First-principles data

We ran HSEsol on VTiO$_4$(010) (Imm2, orthorhombic) (9.4 Å film) and found that its net magnetic moment is 0.17 μB/atom.
When Cu$_2$CoSc$_3$(010) (Cmmm, orthorhombic) (6.7 Å film) is calculated with hybrid DFT (HSE06), the net magnetic moment is 0.01 μB/atom.
We ran PBEsol+SOC on AlIrMn$_2$ (F-43m, cubic) and found that its net magnetic moment is 1.74 μB/atom.
When In$_5$LiPr (P4/mmm, tetragonal) is calculated with HSE12s, the net magnetic moment is 0.29 μB/atom.
We ran LDA+U on UNa$_2$I$_6$ (R-3, rhombohedral) and found that its net magnetic moment is 0.22 μB/atom.
We ran hybrid DFT (HSE06) on the (100) surface of Cs2IrFCl5 (I4mm) (3.6 Å film) and found that its net magnetic moment is 0.11 μB/atom.
When CoFeSi(010) (Pnma, orthorhombic) (3.7 Å film) is calculated with DFT-PBEsol, the net magnetic moment is 1.14 μB/atom.
When Ir$_2$USi$_2$(100) (P4/nmm, tetragonal) (8.1 Å film) is calculated with PBEsol+SOC (remark: not the ground state), the net magnetic moment is 0.24 μB/atom.
When GdSr$_2$O$_4$(100) (Pbam, orthorhombic) (6.1 Å film) is calculated with HISS, the net magnetic moment is 0.86 μB/atom.
We ran DFT-PBEsol on Cr$_6$N$_2$AsP (I-42m, tetragonal) (remark: doubtful) and found that its net magnetic moment is 0.07 μB/atom.
When Mn$_2$WSi(110) (Fm-3m, cubic) (8.1 Å film) is calculated with hybrid DFT (HSE06), the net magnetic moment is 0.55 μB/atom.
When NiLiNaKO$_2$ (I-4m2, tetragonal) is calculated with DFT (r2SCAN), the net magnetic moment is 0.17 μB/atom.
We ran DFT-PBEsol on the Al2NiTb(001) surface (Cmcm) (10.3 Å thick film) and found that its net magnetic moment is 1.50 μB/atom.
When Al$_2$Fe$_3$B$_2$ (Cmmm, orthorhombic) is calculated with optB88-vdW, the net magnetic moment is 0.29 μB/atom.
When VLaN$_2$(10-10) (P3$_1$21, trigonal) (11.2 Å film) is calculated with HSE12s, the net magnetic moment is 0.35 μB/atom.
We ran HISS on the CoO6Sr2Tc(100) surface (I4/m) (8.2 Å thick film) (remark: not the ground state) and found that its net magnetic moment is 0.20 μB/atom.
We ran r²SCAN+rVV10 on Cr$_2$MnTeO$_8$(010) (Cmmm, orthorhombic) (9.6 Å film) (remark: not the ground state) and found that its net magnetic moment is 0.75 μB/atom.
When BiUTe (P4/nmm, tetragonal) is calculated with DFT-PBEsol, the net magnetic moment is 0.90 μB/atom. In experiments on it, the saturation moment per atom is 0.7333 μB (single crystal, along c, 2 K, VSM magnetisation against field).
When Co6NiPd (Pmm2) is calculated with optPBE-vdW, the net magnetic moment is 1.30 μB/atom.
We ran GAM on a (10-10)-cut slab of AlCo$_3$Sc$_2$ (about 9 Å thick (on the ordered crystal's own axes)) and found that its net magnetic moment is 0.38 μB/atom.
When a (0001)-cut slab of Co$_3$Ti (about 8 Å thick, with Pt for the outermost Ti) is calculated with DFT (LDA), the net magnetic moment is 0.87 μB/atom.
When ZnNiCoGe(110) (F-43m, cubic) (8.1 Å film) is calculated with DFT-PBEsol, the net magnetic moment is 0.00 μB/atom.
When WHfMn$_2$O$_8$ (Cmmm, orthorhombic) is calculated with DFT-PBEsol (remark: not the ground state), the net magnetic moment is 0.67 μB/atom.
When Ni$_4$Co$_3$Mo(100) (I4/mmm, tetragonal) (6.9 Å film) is calculated with DFT-PBEsol (remark: doubtful), the net magnetic moment is 0.51 μB/atom.